compound  space group  method  remark  calculated band gap [eV]  measured
cubic cesium silver bismuth chloride  -  DD-RSH-CAM with spin-orbit coupling  -  3.55  band gap 2.77 eV (elpasolite (double perovskite), powder, indirect)
PbCu2SiS4  P3221  DD-RSH-CAM with spin-orbit coupling  -  1.87  PbCu2SiS4 (α, trigonal): band gap 1.69 eV
LiNO3 (lithium nitrate)  R-3c  HSE06  -  5.11  -
MoO(PO4)  P4/n  r²SCAN+rVV10  -  1.33  -
CuIn5Te8  P-4  r²SCAN+rVV10  -  0.63  CuIn5Te8 (alloy, I-42m): band gap 0.94 eV (UV-vis absorption)
Nd3Rh7Sb4  C2/m  r²SCAN  4f levels left out  0.00  -
Hf3Ni3Sb4  I-43d  DD-RSH-CAM with spin-orbit coupling  -  0.43  -
TiMoC2  P63/mmc  r²SCAN  -  0.00  -